First-principles data

[MACE-MPA-0 (machine-learned potential)] FeScW in No. 74: heat of formation = -0.05 eV atom⁻¹
[LDA] BiGaO2S in No. 99: heat of formation = -1.49 eV atom⁻¹
[LDA] CoGa2Ta in No. 63 (remark: doubtful: it includes the strain energy of another functional's geometry): heat of formation = -0.29 eV atom⁻¹
[PET-OMAD-S (machine-learned potential)] Al12AuPtSr2 in No. 139: heat of formation = -0.37 eV atom⁻¹
[BEEF-vdW] Co4PdSc5 in No. 123 (remark: doubtful: it includes the strain energy of another functional's geometry): heat of formation = -0.47 eV atom⁻¹
[RPA@r2SCAN] O4SnTi in No. 119: heat of formation = -2.47 eV atom⁻¹
[r2SCAN] GaIn3Te4 in No. 47: heat of formation = -0.34 eV atom⁻¹
[LDA] Cd3Hg5S4Se4 in No. 156 (remark: doubtful: it includes the strain energy of another functional's geometry): heat of formation = -0.34 eV atom⁻¹
[MACE-MPA-0 (machine-learned potential)] AsLa2P in No. 123: heat of formation = -1.57 eV atom⁻¹
[r2SCAN] Cd3Se2Sn2Te3 in No. 44: heat of formation = -0.42 eV atom⁻¹
[MS1] CaH2S2 in No. 164 (remark: doubtful: it includes the strain energy of another functional's geometry): heat of formation = -1.02 eV atom⁻¹
[SevenNet-0 (machine-learned potential)] CuNaO3Zr in No. 63: heat of formation = -2.10 eV atom⁻¹
[r2SCAN] Al5AsN3P in No. 160: heat of formation = -0.87 eV atom⁻¹
[RPA@r2SCAN] HfTaZr in No. 107 (remark: doubtful: it includes the strain energy of another functional's geometry): heat of formation = 0.18 eV atom⁻¹
[PBEsol] MgPt4Sc5 in No. 123: heat of formation = -0.98 eV atom⁻¹
[PBEsol] SeSn in No. 186: heat of formation = -0.29 eV atom⁻¹; vs measured: SeSn (Pnma): formation enthalpy -91 kJ/mol (298 K, thermochemical tables)
[PET-OMat-S (machine-learned potential)] Hg4PbSe2Te3 in No. 119: heat of formation = -0.17 eV atom⁻¹
[PBEsol] WSi2C3 in Cmc21: heat of formation = 0.19 eV atom⁻¹
[mBEEF] CsMg4SbP2 in P4/mmm: heat of formation = -0.69 eV atom⁻¹
[r2SCAN+D3(BJ)] ZrTiVTe6 in Cm (remark: not the ground state): heat of formation = -0.75 eV atom⁻¹
[r2SCAN] Cu4ScYZr6 in No. 107: heat of formation = -0.10 eV atom⁻¹
[HSE06] BiY in No. 221 (remark: doubtful: it includes the strain energy of another functional's geometry): heat of formation = -0.77 eV atom⁻¹; vs measured: BiY (NaCl type, Fm-3m): formation enthalpy -44 kcal/mol, or -0.954 eV/atom
[LDA] AuPt3 in No. 221: heat of formation = 0.07 eV atom⁻¹
[HSE06] AuBiEu in No. 194 (remark: doubtful: it includes the strain energy of another functional's geometry): heat of formation = -0.79 eV atom⁻¹
[r2SCAN] Ga2InS6Sc in No. 44: heat of formation = -1.03 eV atom⁻¹
[MS0] IrSe4Sn in No. 10 (remark: doubtful: it includes the strain energy of another functional's geometry): heat of formation = -0.29 eV atom⁻¹
[LDA] NbS2 in P63/mmc, started as P63/mmc: heat of formation = -1.20 eV atom⁻¹; vs measured: NbS2 (phase not stated): formation enthalpy -356 kJ/mol, or -1.23 eV/atom (298.15 K)
[HSE06] F6GaK3 in No. 87: heat of formation = -2.93 eV atom⁻¹
[HSE06] Cd15Pt in No. 187: heat of formation = -0.07 eV atom⁻¹
[HSE06] OSSr in No. 44: heat of formation = -1.79 eV atom⁻¹
[SevenNet-l3i5 (machine-learned potential)] Ca5S4Se in No. 12: heat of formation = -2.13 eV atom⁻¹
[WC] NZr4 in No. 221: heat of formation = -0.81 eV atom⁻¹